Calculations on rock-salt LaAs (Fm-3m) (-2% biaxial strain in the (001) plane) with DFT (PBE) (remark: doubtful) yield a density of states within about 0.2 eV of the Fermi level of 0.113 states/eV per atom.
Calculations on CuMnRbS2 (#119) (-1.5% biaxial strain in the (001) plane) with mBJ yield a net magnetic moment of 1.00 μB/atom.
Calculations on GeO7Sc2Si (#8) (on the lattice of In2GeSiO7) with DFT-LDA yield a mean electron effective mass of 2.19 m_e.
Calculations on BiSb (P2/c) (-1% biaxial strain in the (001) plane) with AM05 yield a volume of 32.9 Å³/atom.
With HSE06@PBE, we obtain for AlAs6Ga5 (#21) (-1% biaxial strain in the (001) plane) a theoretical band gap of 1.08 eV.
With DFT (PBE), we obtain for AlGaN5Sc3 (#44) (+2.25% biaxial strain in the (010) plane, other dimensions held) (remark: without LO-TO splitting) a highest zone-center phonon frequency of 618 cm-1.
With DFT (PBEsol), we obtain for Hf2O8TiZr (#21) (+0.5% biaxial strain in the (001) plane) an energy relative to the unstrained cell of 0.321 meV/atom and a mean in-plane stress, positive in tension of 0.916 GPa.
Calculations on EuGa6Na (#123) with DFT (PBE) yield a net magnetic moment of 0.86 μB/atom.
Calculations on MnMoN2 (#187) (+2% biaxial strain in the (11-20) plane) with HSEsol yield a net magnetic moment of 0.00 μB/atom.
Calculations on Ag with TPSS yield a density of states within about 0.2 eV of the Fermi level of 0.265 states/eV per atom and a mean Fermi velocity of 14.18 10⁵ m/s.
With MACE-MPA-0 (machine-learned potential), we obtain for AlGa2O6Sc (#146) an elastic constant C44 of 75.03 GPa, a Poisson's ratio (Hill average) of 0.301, a longitudinal speed of sound in a polycrystal of 7.683 km/s, a transverse speed of sound in a polycrystal of 4.096 km/s and an elastic Debye temperature of 629.9 K.
With WC, we obtain for CaMn2Pb2 (#139) (spins alternating (100) planes) a theoretical band gap of 0.00 eV.
With DFT (PBEsol), we obtain for CoSSb (#198) a lowest optical phonon at the zone centre (negative if imaginary) of 113.0 cm⁻¹.
Calculations on MgO6Sn5 (#8) (at 10 GPa) with PBE+D3(BJ) yield a volume of 14.6 Å³/atom.
Calculations on SnPtS4 (C2/m) (+1.5% biaxial strain in the (001) plane) with GW (G₀W₀@PBE) yield a theoretical band gap of 1.40 eV.
Experiment gives unstrained Al2Cu (I4/mcm) a volume of 14.96 Å³/atom (diffraction). With EAM (force field), we obtain for theta-Al2Cu (+3% biaxial strain in the (001) plane) a volume of 15.3 Å³/atom.
Calculations on SiSn (#225) (-1.5% biaxial strain in the (001) plane) with DFT (PBE) yield a density of states within about 0.2 eV of the Fermi level of 0.525 states/eV per atom, a mean Fermi velocity of 12.66 10⁵ m/s and a mean in-plane stress, positive in tension of -3.133 GPa.
With PET-OMAD-S (machine-learned potential), we obtain for ZnCd3S4 (Cm) a volume of 23.3 Å³/atom.
Experimentally, BaO3Ti (Pm-3m) has a = 4.01 Å (cubic perovskite) and a density of 6.017 g/cm³ (cubic, above 393 K). Calculations on cubic BaO3Ti with DFT (PBEsol) yield a lattice constant a of 3.973 Å, a density of 6.176 g/cm³, a mean distance to the nearest neighbour of 2.151 Å, a shortest distance from O to its first shell of neighbours of 1.986 Å and a longest distance from O to its first shell of neighbours of 1.986 Å.
With MACE-MPA-0 (machine-learned potential), we obtain for TeTl (#140) (-1% biaxial strain in the (100) plane) an energy relative to the unstrained cell of 0.740 meV/atom and a mean in-plane stress, positive in tension of -0.333 GPa.
With HSE06 hybrid DFT, we obtain for a 2D slab of BrHfN a theoretical smallest direct gap of 3.194 eV.
Calculations on InAlAsBi (Pmm2) (-3% biaxial strain in the (100) plane, other dimensions held) with DFT (PBEsol) yield an energy relative to the unstrained cell of 21.09 meV/atom and a mean in-plane stress, positive in tension of -3.994 GPa.
Calculations on Sn2Ge2SSe3 (R-3m) (+2.4% biaxial strain in the (0001) plane, other dimensions held) with PET-MAD-S 1.6 (machine-learned potential) yield an energy relative to the unstrained cell of 10.27 meV/atom and a mean in-plane stress, positive in tension of 2.720 GPa.
When unstrained CdH2O2 (Cm) is measured, the volume is 9.85 Å³/atom (diffraction). With r²SCAN+D3(BJ), we obtain for CdH2O2 (#164) (-0.5% biaxial strain in the (0001) plane) a volume of 9.7 Å³/atom.